At the optB88-vdW level, C1 Hf3 N2 [P-1] shows a density of states N(E) averaged over approximately E_F ± 0.4 eV of 0.260 states/eV per atom. According to PET-MAD-S 1.6+D3(BJ) (machine-learned potential), Br4 Li1 Y1 [P2/m] has a mean atomic volume of 28.9 A^3/atom. At the EAM (force field) level, Ni7 Pd1 [P4/mmm] shows an elastic stiffness c44 of 102.2 GPa and a ν_VRH of 0.311. According to DFT-r2SCAN, a (001) slab of Ti1 V3 [Cmcm] (8.4 Å slab) has a density of states N(E) averaged over approximately E_F ± 0.2 eV of 1.415 states/eV per atom. According to DFT-HSE06, a (0001) slab of Ag6 Mg8 Sn1 [R-3] (11.2 Å slab) has an E_vac − E_F of 3.36 eV. At the r2SCAN+SOC level, Cd1 Na1 Te2 Tl1 [C2/m] shows a computed largest energy gap near the Fermi level of 1.225 eV and a computed energy gap between occupied and unoccupied states of 1.225 eV. When B1 P1 (F-43m) is measured, the volume is 11.77 Å³/atom (diffraction). According to DFT-r2SCAN, B1 P1 [P4_2/mnm] has a mean atomic volume of 12.3 A^3/atom. At the DFT-HSE06 level, Ni_Pt (site 1 of 4) in La3 Pt8 Y1 [Cm] (substitution level 1/24) shows a density of states N(E) averaged over approximately E_F ± 0.4 eV of 0.362 states/eV per atom.